Computed values

| Crystal | Space group | Case | Method | Remark | Result | measured |
|---|---|---|---|---|---|---|
| tetragonal SrSe2 | I4/mmm | - | DFT-PBEsol | - | volume 28.9 Å³/atom | - |
| orthorhombic NaS | Cmce | - | DFT-r2SCAN | - | lowest optical phonon at the zone centre (negative if imaginary) 51.09 cm⁻¹; mean electronic relative permittivity 3.476; long-wavelength refractive index (mean over directions) 1.865 | - |
| monoclinic Rh2Ba2Si3Ge3 | C2 | - | BEEF-vdW | - | formation energy -0.52 eV/atom | - |
| orthorhombic In5N2PSb2 | Imm2 | - | r2SCAN+SOC | - | density of states within about 0.4 eV of the Fermi level 0.119 states/eV per atom | - |
| cubic AlZnMgCa | F-43m | at 6 GPa | DFT (LDA) | - | density of states within about 0.2 eV of the Fermi level 0.280 states/eV per atom; mean Fermi velocity 9.355 10⁵ m/s | - |
| α-Ga2O3 | R-3c | -2.4% biaxial strain in the (10-10) plane | DFT-r2SCAN | - | lowest optical phonon at the zone centre (negative if imaginary) 164.3 cm⁻¹; mean electronic relative permittivity 3.951; long-wavelength refractive index (mean over directions) 1.988 | Ga2O3 (R-3c): refractive index = 2.01 (film, 269 nm, at 633 nm, spectroscopic ellipsometry); unstrained Ga2O3 (α, corundum, R-3c): electronic permittivity = 3.69 |
| orthorhombic PbBa2F6 | Immm | +1.6% biaxial strain in the (010) plane, other dimensions held | optB88-vdW | - | energy relative to the unstrained cell 4.851 meV/atom; mean in-plane stress, positive in tension 2.511 GPa | - |
| orthorhombic Sn2CaSrO6 | Pmc2_1 | - | DFT-PBEsol | - | lowest optical phonon at the zone centre (negative if imaginary) 96.40 cm⁻¹; mean electronic relative permittivity 4.454; long-wavelength refractive index (mean over directions) 2.110 | - |
| monoclinic SnAu2Cu3 | C2/m | -3% biaxial strain in the (010) plane | DFT (LDA) | doubtful: it relaxed to a cell whose proportions differ from the given one's by over 8% | volume 14.7 Å³/atom | - |
| HgZn2Sn2Te5 | Imm2 | - | DFT (LDA) | doubtful | density of states within about 0.2 eV of the Fermi level 0.273 states/eV per atom | - |
| monoclinic Se2F | C2/m | - | r2SCAN+D3(BJ) | doubtful | lattice constant c 7.819 Å | - |
| hexagonal PbS2 | P6_3mc | - | DFT (LDA) | - | theoretical band gap 0.00 eV | - |
| tetragonal Mg2Cd3Te5 | I-4m2 | - | DFT-PBEsol | - | formation energy -0.55 eV/atom | - |
| orthorhombic LiAg5 | Pmmm | on the lattice of Ag5Cu | MACE-MPA-0 (machine-learned potential) | - | lowest optical phonon at the zone centre (negative if imaginary) 41.81 cm⁻¹ | - |
| tetragonal TiCu4Se4 | I-42m | - | DFT-r2SCAN | without LO-TO splitting | highest zone-center phonon 331 cm-1 | - |
| tetragonal Ru2WGe | P4/mmm | - | DFT (LDA) | - | density of states within about 0.2 eV of the Fermi level 0.682 states/eV per atom; mean Fermi velocity 4.809 10⁵ m/s; Drude plasma energy (mean over directions) 6.279 eV; Drude plasma energy (in the basal plane) 6.828 eV; Drude plasma energy (along c) 5.005 eV; resistivity times mean free path, ρλ (mean over directions) 7.614 10⁻¹⁶ Ω m² | - |
| cubic Al3Ge | Fm-3m | - | DFT-HSE06 | - | lowest optical phonon at the zone centre (negative if imaginary) 123.9 cm⁻¹ | - |
| rhombohedral AgCaSeCl | R-3m | - | SevenNet-0+D3(BJ) (machine-learned potential) | without LO-TO splitting | highest zone-center phonon 229 cm-1 | - |
| Al2PSb | Pmc21 | - | DFT-HSE06 | - | theoretical band gap 1.46 eV | - |
| triclinic MoLuO4Br | P-1 | - | DFT-r2SCAN | - | volume 17.2 Å³/atom | - |
| VPdPt2 | P4/mmm | - | rev-vdW-DF2 | - | density of states within about 0.4 eV of the Fermi level 1.054 states/eV per atom; spin polarisation near the Fermi level 67.05 %; largest spin moment on one atom 1.319 μB | - |
| rhombohedral MgSiS3 | R-3 | - | MACE-MPA-0 (machine-learned potential) | - | formation energy -0.78 eV/atom | - |
| tetragonal Pb2Co2Sr | I4/mmm | - | DFT-r2SCAN | without LO-TO splitting | highest zone-center phonon 215 cm-1 | - |
| monoclinic AuLaS3 | P2_1/m | - | DFT-r2SCAN | - | mean distance from S to its nearest neighbour 2.373 Å | - |